## ZrSiC₂ (space group P3m1)
r²SCAN0 results
calculated band gap: 2.79 eV

## PbCdS₂ (space group Pmn2₁)
WC results
calculated band gap: 1.01 eV

## In3Ga2AlP6 (space group Cm)
PBE0@PBE results
calculated band gap: 2.32 eV

## MgSnN₂ (space group Ima2)
MS2 results
calculated band gap: 0.00 eV
expt.: MgSnN2 (alloy, Fm-3m): band gap 2.3 eV

## CdHgZnS₃ (space group P3m1)
HSE06 hybrid DFT results
calculated band gap: 1.52 eV

## Ga₄Al₂P₃As₃ (space group P3m1), -1% [112̄0] uniaxial strain
HSE06@PBE results
calculated band gap: 1.58 eV

## Zr₄Mo₅Fe₃ (space group C2/m), +2% [010] uniaxial strain
PW91 results
calculated band gap: 0.00 eV

## zincblende BN
GGA-PBE results
calculated band gap: 4.45 eV
expt.: band gap 6.4 eV (zincblende, 300 K, indirect)